With DFT-LDA, we obtain for Cs$_2$In$_2$Br$_3$F$_3$ (R3m, No. 160) (+2.4% biaxial strain in the (0001) plane) an a of 7.385 Å, a cell length c of 16.94 Å, a theoretical density of 4.933 g/cm3, a mean nearest-neighbour distance of 2.536 Å, a minimum first-shell coordination distance d$_{min}$ of In of 2.072 Å and a d$_{max}$ from In to its first coordination shell of 2.652 Å. Calculations on wurtzite CdS (-0.8% biaxial strain in the (0001) plane) with HSE yield a calculated direct band gap of 1.920 eV. Experimentally, unstrained CdS (P63mc) has a band gap of 2.4 eV (bulk). With PBE0@PBE, we obtain for In$_2$AsPO$_8$ (C2, No. 5) a calculated direct band gap of 4.825 eV. With GW (G0W0 from PBEsol), we obtain for InScO$_3$ (P6$_3$/mmc, No. 194) a calculated direct band gap of 3.627 eV. With LAK, we obtain for Ta$_2$Cr$_2$TiC$_5$ (I4/mmm, No. 139) a net spin moment of 0.5 μ_B/atom. Calculations on rutile WO$_2$ (P4$_2$/mnm, No. 136) with DFT-LDA yield a C33 of 562.1 GPa, a C44 of 160.3 GPa and a Poisson's ratio from the Hill-averaged bulk and shear moduli of 0.295. With PET-MAD-S 1.6 (machine-learned potential), we obtain for CsInI₄ (No. 65) (remark: without LO-TO splitting) a highest Γ-point phonon frequency of 171 1/cm. With DFT-LDA, we obtain for a 2D slab of W$_2$S$_3$Se (+2% biaxial strain in its plane) (remark: doubtful) a conduction band minimum below the vacuum level of 4.3 eV. Calculations on NiFe (Pm-3m, No. 221) with GGA-PBEsol yield a density of electronic states g(E) within roughly 0.2 eV on either side of the Fermi level of 1.539 states/eV per atom, an avg. Fermi velocity v$_F$ of 2.617 10⁵ m/s, a spin polarisation near the Fermi level of -79.04 % and a maximum site-projected spin moment of 2.639 μ_B. As measured, Fe0.5Ni0.5 (alloy, Fm-3m) has an ordered moment of 2.54 μB (single crystal, for Fe, 300 K, disordered, neutron scattering). With MACE-MPA-0 (machine-learned potential), we obtain for MgSiN2 (R3m) (remark: without LO-TO splitting) a highest Γ-point phonon frequency of 1026 1/cm. When MgSiN2 (wurtzite-derived orthorhombic, Pna21) is measured, the highest zone-centre phonon is 1026 cm⁻¹ (powder, Raman). Calculations on In$_2$PSb (P-4m2, No. 115) with GGA-PBE yield an a of 4.445 Å, a cell length c of 6.319 Å, a theoretical density of 5.086 g/cm3 and a mean nearest-neighbour distance of 2.684 Å. Calculations on C (R-3m, No. 166) (-3% biaxial strain in the (0001) plane) with DFT-LDA yield a strain energy E$_s$ of 69.86 meV per atom and an average in-plane stress (tensile positive) of -43.99 GPa.